Ru5Rh in P-62m, hexagonal was studied in r²SCAN+SOC, where its volume equals 13.5 Å3/atom. HfO2 in Pca2_1, orthorhombic (at 5 GPa) was studied in GGA-PBEsol, where its volume equals 10.7 Å3/atom. In the lab, HfO2 (P21/c) at ambient pressure shows a volume of 11.53 Å³/atom (diffraction). Within rev-vdW-DF2, TaMoRhPt in Pmmm is found to have a volume of 15.5 Å3/atom. Within PET-OMAD-S (machine-learned potential), InAl3N4 in Pm, monoclinic is found to have a volume of 11.6 Å3/atom. Within BLYP, InNiSb in F-43m, cubic is found to have a volume of 22.0 Å3/atom. Within rVV10, Nb4C2SeSTe2 in Cm, monoclinic is found to have a volume of 18.7 Å3/atom. Within HSE, Hf3Nb5Ru4 in I4/mmm, tetragonal (-1% uniaxial strain along [001]) is found to have a volume of 17.1 Å3/atom. Ni5Tl in Cmmm, orthorhombic was studied in BLYP, where its volume equals 13.3 Å3/atom.